Computed values

Calculations on α-Ga (+5.4% shear strain between [010] and [001]) with LDA (VWN) yield a density of states N(E) averaged over approximately E<sub>F</sub> ± 0.2 eV of 0.216 states/eV per atom and an average v<sub>F</sub> of 7.724 10⁵ m/s.

Calculations on cubic Al (space group Fm-3m, no. 225) with MS2 yield a density of states N(E) averaged over approximately E<sub>F</sub> ± 0.2 eV of 0.385 states/eV per atom and an average v<sub>F</sub> of 15.07 10⁵ m/s.

Calculations on WNbC2 (space group P-6m2) (on the lattice of TaNbC2) with PBEsol+SOC yield a density of states N(E) averaged over approximately E<sub>F</sub> ± 0.2 eV of 0.542 states/eV per atom and an average v<sub>F</sub> of 3.458 10⁵ m/s.

Calculations on rutile-type RuO<sub>2</sub> (+1% biaxial strain in the (001) plane) with DFT (PBEsol) yield a density of states N(E) averaged over approximately E<sub>F</sub> ± 0.2 eV of 0.599 states/eV per atom, a direction-averaged ω<sub>p</sub> of 3.642 eV, a ħω_p,ab of 3.643 eV, an unscreened plasma frequency along c of 3.639 eV, a product of resistivity and electron mean free path, averaged over directions of 11.51 10⁻¹⁶ Ω m² and a product of resistivity and electron mean free path in the ab plane of 11.76 10⁻¹⁶ Ω m². In the lab, unstrained RuO2 (P42/mnm) shows a plasma energy of 5.22 eV (Drude term of Drude-Lorentz fit, bulk) and a plasma energy of 3.16 eV (in the basal plane, reflectivity).

Calculations on Sc3InN (space group Pm-3m) (on the lattice of La3InN) with DFT (PBE) yield a density of states N(E) averaged over approximately E<sub>F</sub> ± 0.2 eV of 0.790 states/eV per atom.

With DFT (r2SCAN), we obtain for Ta2Nb3 (space group R-3m) (on the lattice of Ta2Mo3) a density of states N(E) averaged over approximately E<sub>F</sub> ± 0.2 eV of 1.106 states/eV per atom, a direction-averaged ω<sub>p</sub> of 7.712 eV, a ħω_p,ab of 7.808 eV, an unscreened plasma frequency along c of 7.516 eV, a product of resistivity and electron mean free path, averaged over directions of 5.294 10⁻¹⁶ Ω m² and a product of resistivity and electron mean free path in the ab plane of 5.258 10⁻¹⁶ Ω m².

Calculations on D03 Cu<sub>3</sub>Sb with DFT (PBEsol) yield a density of states N(E) averaged over approximately E<sub>F</sub> ± 0.2 eV of 0.325 states/eV per atom and an average v<sub>F</sub> of 6.459 10⁵ m/s.

With DFT (LDA), we obtain for L12 Ni<sub>3</sub>Ge (space group Pm-3m, no. 221) (remark: doubtful: the average over energy may be far from the value at the Fermi level itself, and can even change the other way) a density of states N(E) averaged over approximately E<sub>F</sub> ± 0.2 eV of 0.554 states/eV per atom and an average v<sub>F</sub> of 1.495 10⁵ m/s.

With DFT (r2SCAN), we obtain for tetragonal Mo<sub>3</sub>Al<sub>5</sub> (space group P4/mmm, no. 123) (on the lattice of Nb3Al5) a density of states N(E) averaged over approximately E<sub>F</sub> ± 0.2 eV of 0.801 states/eV per atom.

Calculations on cubic AuGa<sub>2</sub> (space group Fm-3m, no. 225) with PBE+D4 yield a density of states N(E) averaged over approximately E<sub>F</sub> ± 0.2 eV of 0.310 states/eV per atom and an average v<sub>F</sub> of 11.11 10⁵ m/s.

Calculations on rock salt ZrC with AM05 yield a density of states N(E) averaged over approximately E<sub>F</sub> ± 0.2 eV of 0.154 states/eV per atom and an average v<sub>F</sub> of 5.602 10⁵ m/s.

With SCAN, we obtain for trigonal Pt<sub>2</sub>Ga<sub>3</sub> (space group P-3m1, no. 164) a density of states N(E) averaged over approximately E<sub>F</sub> ± 0.2 eV of 0.203 states/eV per atom.

With DFT (r2SCAN), we obtain for HfIr3 (space group Pm-3m) a density of states N(E) averaged over approximately E<sub>F</sub> ± 0.2 eV of 0.640 states/eV per atom, an average v<sub>F</sub> of 5.159 10⁵ m/s, a direction-averaged ω<sub>p</sub> of 6.019 eV and a product of resistivity and electron mean free path, averaged over directions of 8.501 10⁻¹⁶ Ω m².

Calculations on rock salt TiN with DFT (LDA) yield a density of states N(E) averaged over approximately E<sub>F</sub> ± 0.2 eV of 0.396 states/eV per atom, an average v<sub>F</sub> of 7.375 10⁵ m/s, a direction-averaged ω<sub>p</sub> of 8.009 eV and a product of resistivity and electron mean free path, averaged over directions of 5.853 10⁻¹⁶ Ω m². When it is measured, the plasma energy is 7 eV.

With rev-vdW-DF2, we obtain for CaGe2 (space group R-3m) (on the lattice of CaSi2) a density of states N(E) averaged over approximately E<sub>F</sub> ± 0.2 eV of 0.221 states/eV per atom and an average v<sub>F</sub> of 4.567 10⁵ m/s.

Calculations on AlB2-type VB2 (space group P6/mmm) with WC yield a density of states N(E) averaged over approximately E<sub>F</sub> ± 0.2 eV of 0.393 states/eV per atom and an average v<sub>F</sub> of 5.011 10⁵ m/s.

Calculations on trigonal Ti<sub>3</sub>CN<sub>2</sub> (space group P-3m1, no. 164) with DFT (PBEsol) yield a density of states N(E) averaged over approximately E<sub>F</sub> ± 0.2 eV of 0.375 states/eV per atom.

With DFT (PBEsol), we obtain for LaAl2Sb2 (space group P-3m1) a density of states N(E) averaged over approximately E<sub>F</sub> ± 0.2 eV of 0.615 states/eV per atom, a direction-averaged ω<sub>p</sub> of 4.858 eV, a ħω_p,ab of 5.345 eV, an unscreened plasma frequency along c of 3.697 eV, a product of resistivity and electron mean free path, averaged over directions of 13.43 10⁻¹⁶ Ω m² and a product of resistivity and electron mean free path in the ab plane of 11.25 10⁻¹⁶ Ω m².

With DFT (PBEsol), we obtain for hexagonal V<sub>3</sub>N (space group P6<sub>3</sub>22, no. 182) a density of states N(E) averaged over approximately E<sub>F</sub> ± 0.2 eV of 1.120 states/eV per atom.

With DFT (PBE), we obtain for NiAgIr2 (space group P4/mmm) (on the lattice of NiAgCu2) a density of states N(E) averaged over approximately E<sub>F</sub> ± 0.2 eV of 1.209 states/eV per atom and a maximum local spin moment of 0.000 μB.

With DFT (PBE), we obtain for tetragonal RuGe<sub>2</sub> (space group I4/mmm, no. 139) a density of states N(E) averaged over approximately E<sub>F</sub> ± 0.2 eV of 0.912 states/eV per atom, an average v<sub>F</sub> of 3.801 10⁵ m/s, a spin polarisation of the electronic states near the Fermi level of -22.99 % and a maximum local spin moment of 0.234 μB.

With DFT (PBEsol), we obtain for trigonal CSi<sub>3</sub> (space group P3m1, no. 156) a density of states N(E) averaged over approximately E<sub>F</sub> ± 0.2 eV of 0.243 states/eV per atom, an average v<sub>F</sub> of 5.575 10⁵ m/s, an arithmetic mean of the Voigt and Reuss shear moduli of 54.61 GPa, an isotropic Young's modulus in the Voigt–Reuss–Hill (VRH) scheme of 140.3 GPa, an elastic stiffness coefficient c<sub>11</sub> of 139.9 GPa and an elastic stiffness coefficient c<sub>12</sub> of 57.45 GPa.

Calculations on hexagonal LaIn<sub>2</sub> (space group P6<sub>3</sub>/mmc, no. 194) with DFT (PBEsol) yield a density of states N(E) averaged over approximately E<sub>F</sub> ± 0.2 eV of 0.673 states/eV per atom, a direction-averaged ω<sub>p</sub> of 3.451 eV, a ħω_p,ab of 3.259 eV, an unscreened plasma frequency along c of 3.806 eV, a product of resistivity and electron mean free path, averaged over directions of 17.59 10⁻¹⁶ Ω m² and a product of resistivity and electron mean free path in the ab plane of 22.56 10⁻¹⁶ Ω m².

With DFT (LDA), we obtain for bct In (at 4 GPa) a density of states N(E) averaged over approximately E<sub>F</sub> ± 0.2 eV of 0.416 states/eV per atom and an average v<sub>F</sub> of 16.24 10⁵ m/s.